{"formula": "LiFeCrO4", "sg": "Pmn2_1", "xc": "r2SCAN+U", "maximum atomic magnetic moment μ_max [μ_B]": 3.83, "net magnetization [T]": 0.00, "modulus of the electron spin polarization P(EF) [%]": 0.0, "E(lowest non-FM order) − E(FM) [meV per magnetic atom]": -71}
{"formula": "Cs2K2IrO4", "sg": "C2/m", "xc": "r2SCAN", "maximum atomic magnetic moment μ_max [μ_B]": 1.16, "net magnetization [T]": 0.00, "E(lowest non-FM order) − E(FM) [meV per magnetic atom]": -6}
{"formula": "CoO2", "sg": "P-3m1", "xc": "PBE", "maximum atomic magnetic moment μ_max [μ_B]": 0.71, "net magnetization [T]": 0.00, "modulus of the electron spin polarization P(EF) [%]": 0.0, "E(lowest non-FM order) − E(FM) [meV per magnetic atom]": -1}
{"formula": "Mn4Ta2O9", "sg": "P-3c1", "xc": "r2SCAN", "maximum atomic magnetic moment μ_max [μ_B]": 4.14, "net magnetization [T]": 0.00, "E(lowest non-FM order) − E(FM) [meV per magnetic atom]": -66, "measured": "ordered moment 4.8 μB (trigonal corundum-derived, for Mn, 1 K, powder neutron diffraction)"}
{"formula": "NbVF6", "sg": "R-3", "xc": "r2SCAN+U+rVV10", "maximum atomic magnetic moment μ_max [μ_B]": 2.20, "net magnetization [T]": 0.43, "E(lowest non-FM order) − E(FM) [meV per magnetic atom]": 3}
{"formula": "RbCoBr3", "sg": "R-3c", "xc": "r2SCAN+rVV10", "maximum atomic magnetic moment μ_max [μ_B]": 2.50, "net magnetization [T]": 0.00, "E(lowest non-FM order) − E(FM) [meV per magnetic atom]": -141, "measured": "RbCoBr3 (phase not stated): ordered moment 3.4 μB (for Co)"}
{"formula": "Nb2VS4", "sg": "Pc", "xc": "r2SCAN+rVV10", "maximum atomic magnetic moment μ_max [μ_B]": 2.19, "net magnetization [T]": 0.00, "E(lowest non-FM order) − E(FM) [meV per magnetic atom]": -99}
{"formula": "K2Co2F9", "sg": "P3m1", "xc": "r2SCAN+U", "remark": "the magnetic order is undecided", "maximum atomic magnetic moment μ_max [μ_B]": 2.98, "net magnetization [T]": 0.31, "E(lowest non-FM order) − E(FM) [meV per magnetic atom]": 0.0}
{"formula": "PbNiSi2O6", "sg": "C2/c", "xc": "r2SCAN+U", "maximum atomic magnetic moment μ_max [μ_B]": 1.74, "net magnetization [T]": 0.00, "E(lowest non-FM order) − E(FM) [meV per magnetic atom]": -2}
{"formula": "CuMgGeO4", "sg": "Imma", "xc": "r2SCAN", "maximum atomic magnetic moment μ_max [μ_B]": 0.68, "net magnetization [T]": 0.00, "E(lowest non-FM order) − E(FM) [meV per magnetic atom]": -6}
{"formula": "CsPb2FeO6", "sg": "Pm", "xc": "r2SCAN+U", "maximum atomic magnetic moment μ_max [μ_B]": 4.00, "net magnetization [T]": 0.00, "E(lowest non-FM order) − E(FM) [meV per magnetic atom]": -4}
{"formula": "MnTcI3Br3", "sg": "P1", "xc": "r2SCAN+U", "maximum atomic magnetic moment μ_max [μ_B]": 4.52, "net magnetization [T]": 0.00, "E(lowest non-FM order) − E(FM) [meV per magnetic atom]": -14.1}
{"formula": "CoMoCl5", "sg": "P-1", "xc": "r2SCAN+rVV10", "maximum atomic magnetic moment μ_max [μ_B]": 2.42, "net magnetization [T]": 0.00}
{"formula": "MgNi8", "sg": "I4/mmm", "xc": "r2SCAN", "maximum atomic magnetic moment μ_max [μ_B]": 0.68, "net magnetization [T]": 0.55, "modulus of the electron spin polarization P(EF) [%]": 69, "E(lowest non-FM order) − E(FM) [meV per magnetic atom]": 48}
{"formula": "NaFe11O16", "sg": "Cm", "xc": "r2SCAN+U", "maximum atomic magnetic moment μ_max [μ_B]": 3.95, "net magnetization [T]": 0.19, "E(lowest non-FM order) − E(FM) [meV per magnetic atom]": -134}
{"formula": "NpRhSn", "sg": "P-62m", "xc": "PBE", "maximum atomic magnetic moment μ_max [μ_B]": 3.47, "net magnetization [T]": 0.00, "modulus of the electron spin polarization P(EF) [%]": 0.0, "E(lowest non-FM order) − E(FM) [meV per magnetic atom]": -10}
{"formula": "Ba4Fe4O11", "sg": "Cmmm", "xc": "r2SCAN+U", "maximum atomic magnetic moment μ_max [μ_B]": 3.90, "net magnetization [T]": 0.00, "E(lowest non-FM order) − E(FM) [meV per magnetic atom]": -113}
{"formula": "Fe3CrO6", "sg": "Cmc21", "xc": "r2SCAN+U", "maximum atomic magnetic moment μ_max [μ_B]": 3.86, "net magnetization [T]": 0.22, "E(lowest non-FM order) − E(FM) [meV per magnetic atom]": -166.1}
{"formula": "CuPdO2", "sg": "I4_122", "xc": "r2SCAN", "maximum atomic magnetic moment μ_max [μ_B]": 0.59, "net magnetization [T]": 0.00, "E(lowest non-FM order) − E(FM) [meV per magnetic atom]": -36}
{"formula": "MgVO(PO4)", "sg": "C2/c", "xc": "PBE", "maximum atomic magnetic moment μ_max [μ_B]": 1.46, "net magnetization [T]": 0.26, "E(lowest non-FM order) − E(FM) [meV per magnetic atom]": 4}
{"formula": "Mn2NiCu2", "sg": "C2/m", "xc": "r2SCAN", "maximum atomic magnetic moment μ_max [μ_B]": 3.68, "net magnetization [T]": 0.00, "modulus of the electron spin polarization P(EF) [%]": 0.0, "E(lowest non-FM order) − E(FM) [meV per magnetic atom]": -125}
{"formula": "MnTaO3F", "sg": "Cc", "xc": "HSE06", "maximum atomic magnetic moment μ_max [μ_B]": 4.12, "net magnetization [T]": 0.00, "E(lowest non-FM order) − E(FM) [meV per magnetic atom]": -17}
{"formula": "Li3FeSe2I2", "sg": "Pmc21", "xc": "r2SCAN+rVV10", "maximum atomic magnetic moment μ_max [μ_B]": 3.52, "net magnetization [T]": 0.00, "E(lowest non-FM order) − E(FM) [meV per magnetic atom]": -408}
{"formula": "Rh2VSn", "sg": "I4/mmm", "xc": "PBE", "maximum atomic magnetic moment μ_max [μ_B]": 1.21, "net magnetization [T]": 0.00, "modulus of the electron spin polarization P(EF) [%]": 0.0, "E(lowest non-FM order) − E(FM) [meV per magnetic atom]": -5}